| Compound | Symmetry | Case | Functional | Atomic volume [Å³/atom] | measured |
|---|---|---|---|---|---|
| InGaN2 | P3m1 | (0001)-plane biaxial strain: -1.2% | GFN1-xTB (tight binding) | 14.7 | - |
| rock-salt gallium telluride | Fm-3m | - | PBEsol | 24.4 | GaTe (C2/m): volume = 29.94 Å³/atom (diffraction) |
| LiF | Fm-3m | - | optB88-vdW | 8.3 | volume = 8.17 Å³/atom (diffraction) |
| Sr3Al2Si2 | Immm | - | PBEsol | 27.1 | volume = 26.64 Å³/atom (diffraction) |
| MgTe | F-43m | - | r2SCAN+SOC | 33.7 | MgTe (P63mc): volume = 33.00 Å³/atom (diffraction) |
| Au2CuIn | P3m1 | - | PBEsol | 17.0 | - |
| zinc-blende ZnS | F-43m | P = 3 GPa | Stillinger-Weber (force field) | 19.2 | ZnS (F-43m) at ambient pressure: volume = 19.84 Å³/atom (diffraction) |
| B2AsSb | R3m | - | PET-OMat-S+D3(BJ) (machine-learned potential) | 15.7 | - |